DFT results

r2SCAN+rVV10 run on As14Au2Te19 (space group P1), dopants on nearby sites (remark: doubtful: the cells may differ in a second way, such as a distortion that only some of them made, so their differences needn't come from the stated change) finished: energy change ΔE on forming the pair from isolated defects = -0.368 eV
rMS-RPBEl run on NbW3S3Se5 (space group Cm), neutral W vacancy (site 1 of 3), 24-atom cell (remark: doubtful: the cell, or its vacuum, may be too small for this result) finished: density of states within about 0.4 eV of the Fermi energy = 0.400 states/eV per atom
HSE06 run on CuNbO3 (space group P-1), (010) slab, film thickness 18.0 Å finished: theoretical smallest direct gap = 2.262 eV [observed: bulk CuNbO3 (C2/m): smallest direct gap 2.09 eV (powder, diffuse reflectance)]
rVV10 run on PtS2Cl2 (space group C2/m), isolated sheet, 3-layer stack finished: electron affinity (EA) = 6.27 eV
r2SCAN+SOC run on PtPd5 (space group P-6m2), (11-20) surface, 6.8 Å film finished: electron work function = 4.78 eV
r²SCAN run on MgCu3Zn2 (space group P63/mmc) finished: atomic volume = 13.6 Å^3/atom
r2SCAN+SOC run on Pd5Ag3 (space group Fmmm) finished: theoretical bandgap = 0.00 eV
PET-OMat-S (machine-learned potential) run on Ge2SbTe4 (space group P-1), Se substituting for Te (5-fold site), 1 in 20 finished: substitution energy = -0.16 eV
HSE06 run on Ca2Nb2O7 (space group Fd-3m), Bi substituting for Ca, 1 in 8 finished: theoretical largest energy gap near the Fermi level = 2.618 eV, theoretical HOMO-LUMO gap = 0.000 eV [observed: undoped Ca2Nb2O7 (phase not stated): band gap 4.3 eV (powder)]
r²SCAN run on Ti2ZnSb3 (space group P-4m2), Au_Zn, 1 out of 4 finished: density of states within about 0.4 eV of the Fermi energy = 0.624 states/eV per atom
r2SCAN+rVV10 run on Ba2LaRuO6 (space group R-3), vanadium on the Ru site, 1 out of 4 (remark: not the ground state) finished: net spin magnetisation per cell = 9 μ_B, highest spin moment of any atom = 1.804 μ_B
WC run on Mg2Pd3Zn (space group P4/mmm), (110) slab, film thickness 6.3 Å finished: electron work function = 4.21 eV
PBEsol run on RhAl5 (space group I4/mcm) finished: density of states within about 0.4 eV of the Fermi energy = 0.338 states/eV per atom
PBEsol run on Pb3Sn3TeSe5 (space group Cm) finished: enthalpy of mixing ΔH_mix from the P-3m1 end members PbSnTe2 and PbSnSe2 = 4.943 meV atom⁻¹
HSE06 run on Mg4Pt5Al (space group P4/mmm), (110) slab, film thickness 8.3 Å finished: electron work function = 4.20 eV
HSE06 run on LaSe2 (space group Immm), (100) slab, film thickness 8.6 Å finished: theoretical bandgap = 1.58 eV [observed: LaSe2 (P21/c): band gap 1.06 eV (film, optical transmission)]